Computed values

V4NiPd (#65), +3% equibiaxial strain in (001)
functional: SevenNet-l3i5 (machine-learned potential)
volume per atom: 13.5 A^3/atom

ordered Ca2AsBr0.5I0.5 (#166)
functional: DFT (LDA)
volume per atom: 27.4 A^3/atom

Mg3BN3 (P63/mmc), +0.75% biaxial strain in the (0001) plane
functional: DFT (r2SCAN)
strain energy E_s: 0.959 meV/atom
average in-plane normal stress (+ tensile, − compressive): 1.631 GPa

Sr2Nb2O7 (#36)
functional: hybrid DFT (HSE06)
remark: without LO-TO splitting
top zone-centre optical mode: 882 cm-1
expt.: highest zone-centre phonon 864.9 cm⁻¹ (300 K, Raman scattering)

Mo, +0.8% equibiaxial strain in (111)
functional: DFT-PBEsol
volume per atom: 15.5 A^3/atom
expt.: unstrained Mo (Im-3m): volume 15.57 Å³/atom (diffraction)

Be2CdZn2S5 (#160), under biaxial strain of +3% in the (11-20) plane, other dimensions fixed
functional: hybrid DFT (HSE06)
lowest optical phonon frequency at Γ (imaginary shown as negative): 45.95 cm-1

BeCN2 (#122), under 3 GPa
functional: PET-OMat-S (machine-learned potential)
Tr(κ_L)/3 at 300 K: 22.79 W/m·K
κ_L perpendicular to c at 300 K: 19.01 W/m·K
c-axis lattice thermal conductivity at 300 K: 30.33 W/m·K
average κ_L at 300 K (isotopically pure): 22.82 W/m·K

AlOCl (#59)
functional: r2SCAN+D3(BJ)
theoretical VBM–CBM gap: 6.80 eV

ZrReSn2S8 (C2/m)
functional: DFT (r2SCAN)
average DOS within approximately ±0.4 eV of the Fermi level: 0.466 states/eV per atom

RhSn2 (#140)
functional: optB88-vdW
volume per atom: 21.4 A^3/atom
expt.: volume 19.25 Å³/atom (diffraction)

K2AlH5 (#123)
functional: DFT-PBEsol
volume per atom: 14.9 A^3/atom

HfTiPtSe6 (P3m1)
functional: PET-OMat-S (machine-learned potential)
remark: doubtful: it includes the strain energy of another functional's geometry
formation energy per atom: -0.93 eV per atom

Ca2AuAg (Fm-3m)
functional: DFT (r2SCAN)
formation energy per atom: -0.55 eV per atom

CdScAsSe (#160)
functional: DFT-PBEsol
volume per atom: 27.8 A^3/atom

PdCuIn2 (#123)
functional: DFT-PBEsol
direction-averaged ρλ: 11.35 10⁻¹⁶ Ω m²
product of resistivity and electron mean free path in the ab plane: 11.66 10⁻¹⁶ Ω m²
ρ × λ parallel to the c axis: 10.79 10⁻¹⁶ Ω m²
ν_H: 0.396
v_L (polycrystal): 3.880 km s⁻¹
S-wave velocity of the polycrystalline material: 1.609 km s⁻¹

ε-Bi2O3, +1.5% equibiaxial strain in (100)
functional: MACE-MPA-0 (machine-learned potential)
remark: doubtful: it relaxed to a cell whose proportions differ from the given one's by over 8%
strain energy E_s: 2.215 meV/atom
average in-plane normal stress (+ tensile, − compressive): 1.139 GPa